{"compound": "Ga1 In1 N2", "space_group": "No. 156", "method": "GW (G₀W₀@PBE)", "calculated VBM–CBM gap [eV]": 0.95, "measured": "In0.5Ga0.5N (alloy, wurtzite, P63mc): band gap 1.75 eV (film, 295 K, optical absorption)"}
{"compound": "Hg1 K2 O2", "space_group": "No. 139", "method": "PBEsol", "ΔHf [eV atom⁻¹]": -1.12}
{"compound": "w-AlN", "system": "uniaxially strained by +1.5% along [1-100]", "method": "PBEsol", "harmonic mean of the directional hole effective masses [m_e]": 0.670, "E_strained − E_unstrained [meV atom⁻¹]": 2.269, "uniaxial stress σ (positive in tension) [GPa]": 4.749}
{"compound": "rock-salt CaS", "space_group": "No. 225", "system": "-0.8% isotropic strain within the (111) plane", "method": "PBE0@PBE", "calculated VBM–CBM gap [eV]": 4.13, "measured": "unstrained CaS (Fm-3m): band gap 4.41 eV"}
{"compound": "rock-salt BaS", "system": "-1.5% isotropic strain within the (111) plane", "method": "PET-OMat-S+D3(BJ) (machine-learned potential)", "direction-averaged lattice contribution to the thermal conductivity at 300 K [W/m·K]": 8.024, "phonon thermal conductivity κph in the plane normal to c at 300 K [W/m·K]": 8.115, "phonon thermal conductivity along the c-axis at 300 K [W/m·K]": 7.841, "average κL at 300 K (isotopically pure) [W/m·K]": 8.083}
{"compound": "Cd1 Sr1", "space_group": "No. 221", "method": "LDA", "density of states N(E) averaged over approximately EF ± 0.2 eV [states/eV per atom]": 0.643, "average electron speed at the Fermi level [10⁵ m/s]": 5.948}
{"compound": "shandite-type Ni3Sn2S2", "space_group": "No. 166", "method": "PBEsol", "calculated VBM–CBM gap [eV]": 0.00, "measured": "band gap 0 eV (metallic, no gap)"}
{"compound": "C1 Cd1 N2", "space_group": "No. 166", "method": "r2SCAN", "volume per atom [A^3/atom]": 13.3, "measured": "volume 13.10 Å³/atom (diffraction)"}
{"compound": "Al1 In1 P2", "space_group": "No. 156", "method": "PBEsol", "remark": "without LO-TO splitting", "highest optical phonon frequency at Γ [cm^-1]": 411}
{"compound": "F2 Ti1", "space_group": "No. 225", "method": "PBEsol", "softest optical mode frequency at q = 0 (negative if unstable) [cm^-1]": 314.7}
{"compound": "Al1 Ga1 Sb2", "space_group": "No. 115", "system": "under biaxial strain of +2.4% in the (001) plane, other dimensions fixed", "method": "PBEsol", "E_strained − E_unstrained [meV atom⁻¹]": 10.88, "mean biaxial stress (tension positive) [GPa]": 2.609}
{"compound": "Al1 Sb1", "space_group": "No. 216", "system": "+1% isotropic strain within the (001) plane", "method": "PBEsol", "volume per atom [A^3/atom]": 29.4, "measured": "unstrained Al1 Sb1 (F-43m): volume 28.86 Å³/atom (diffraction)"}
{"compound": "As2 Cd1 O6", "space_group": "No. 162", "system": "uniaxial ε_[0001] = +2.25%, ε⊥ = 0", "method": "PBEsol", "mean nearest-neighbour distance [angstrom]": 1.908, "shortest center-to-vertex distance in the As coordination polyhedron [angstrom]": 1.854, "largest As–ligand distance in the first coordination shell [angstrom]": 1.854}
{"compound": "MgHgS2", "space_group": "P-4m2", "system": "-2% uniaxial strain along [001]", "method": "PBEsol", "electron effective mass [m_e]": 0.14}
{"compound": "In1 Na1 O2", "space_group": "No. 166", "system": "uniaxial ε_[0001] = -2.25%, ε⊥ = 0", "method": "PBEsol", "E_strained − E_unstrained [meV atom⁻¹]": 3.310, "uniaxial stress σ (positive in tension) [GPa]": -3.446}
{"compound": "C1 Sn1 Ti2", "space_group": "No. 194", "system": "lattice fixed to that of Ti2CGe", "method": "PBEsol", "density of states N(E) averaged over approximately EF ± 0.2 eV [states/eV per atom]": 0.377}